compound & symmetry & case & theory & remark & result & measured \\
\hline
AlPO$_{4}$ (aluminium orthophosphate) & #82 & (001) plane strained biaxially by -2.25%, remaining dimensions unchanged & GGA-PBEsol & without LO-TO splitting & highest-frequency Γ mode without LO–TO splitting 1085 1/cm & - \\
Mn$_{2}$ZrGeO$_{6}$ & #146 & - & rigid-ion Morse (force field) & without LO-TO splitting & highest-frequency Γ mode without LO–TO splitting 895 1/cm & - \\
Pb2ZrHfO6 & P4mm & - & MACE-MPA-0+D3(BJ) (machine-learned potential) & without LO-TO splitting & highest-frequency Γ mode without LO–TO splitting 748 1/cm & - \\
CdSnO$_{3}$ (cadmium metastannate) & #155 & - & r2SCAN+D3(BJ) & - & electron effective mass m* 0.18 m0 & - \\
Ag$_{2}$O$_{3}$ (silver sesquioxide) & #43 & +0.8% uniaxial strain parallel to [001] & HSE06@PBE & - & computed lowest direct bandgap 1.870 eV & - \\
Zr$_{4}$TaNbMo$_{2}$N$_{8}$ & #42 & (001) plane strained biaxially by +3%, remaining dimensions unchanged & GGA-PBEsol & - & average nearest-neighbor distance 2.235 Å; minimum distance from Nb to its nearest neighbors 2.225 Å; d$_{max}$ from Nb to its first coordination shell 2.254 Å & - \\
NiV$_{2}$O$_{6}$ (nickel(II) metavanadate) & - & 2D slab & PBEsol+U & - & net magnetization 0.2 μ_B/atom & - \\
Ga2AlN3 & I-4m2 & +1.5% shear strain between [100] and [001] & GGA-PBEsol & without LO-TO splitting & highest-frequency Γ mode without LO–TO splitting 733 1/cm & - \\
MgSnSi$_{2}$O$_{7}$ & #5 & - & HSE06@PBE & - & computed band gap E$_{g}$ 5.1 eV & - \\
barium titanium tin oxide (BaTi$_{2}$SnO$_{6}$) & #123 & - & GGA-PBEsol & - & volume per atom 12 Å^3/atom & - \\
Be4La2YScO10 & P1 & -1% uniaxial strain along [001] & GGA-PBEsol & - & d$_{max}$ from O to its first coordination shell 1.683 Å; ⟨ε$_{⊥}$⟩ 0.155 % & - \\
magnesium cadmium zinc oxide (Mg$_{2}$CdZn$_{3}$O$_{6}$) & #8 & -2.25% uniaxial strain parallel to [001] & r²SCAN & - & volume per atom 12 Å^3/atom & - \\
KNbO$_{3}$ (potassium metaniobate) & #221 & (110) plane strained biaxially by -2.25%, remaining dimensions unchanged & SevenNet-0+D3(BJ) (machine-learned potential) & - & frequency of the lowest Γ-point optical mode (negative values denote imaginary frequencies) -147.2 1/cm & - \\
Tl$_{3}$BiSbCl$_{9}$ & #156 & - & HSE06@PBE & - & computed band gap E$_{g}$ 3.3 eV & - \\
trigonal elemental selenium & #154 & -1% biaxial strain parallel to (0001) & PET-MAD-S 1.6+D3(BJ) (machine-learned potential) & doubtful: it relaxed to a cell whose proportions differ from the given one's by over 8% & volume per atom 27 Å^3/atom & unstrained Se (P3121): volume 27.26 Å³/atom (diffraction) \\
tungsten chromium boride (WCr$_{2}$B$_{3}$) & #38 & +2% biaxial strain parallel to (001) & PET-OMat-S (machine-learned potential) & - & strain-induced change in total energy 11.70 meV atom⁻¹; mean in-plane stress σ$_{∥}$ (positive = tensile) 9.920 GPa & - \\
strontium manganese arsenide (SrMn$_{2}$As$_{2}$) & #164 & ferromagnetic configuration & DFT-LDA & - & volume per atom 19 Å^3/atom & - \\
NiPS3 & - & sheet & MS2 & not the ground state & net magnetization 0.4 μ_B/atom & - \\
Cs$_{3}$ClBr$_{2}$ & #187 & - & PET-MAD-S 1.6 (machine-learned potential) & - & formation energy per atom -2.1 eV per atom & - \\
Ti$_{3}$GeO$_{8}$ & #10 & - & SCAN & doubtful: it includes the strain energy of another functional's geometry & formation energy per atom -3.0 eV per atom & - \\
titanium zirconium silicide (TiZr$_{2}$Si) & #166 & - & GGA-PBE & not the ground state & formation energy per atom -0.2 eV per atom & - \\
Rb3Na2Br5 & I4/mmm & +3% biaxial strain in the (001) plane & RPBE & - & volume per atom 43 Å^3/atom & - \\
calcium hafnium zirconium oxide (Ca$_{2}$HfZrO$_{6}$) & #123 & - & DFT-LDA & - & computed lowest direct bandgap 3.624 eV & - \\
rutile magnesium difluoride & - & - & GGA-PBE & - & frequency of the lowest Γ-point optical mode (negative values denote imaginary frequencies) 91.36 1/cm & - \\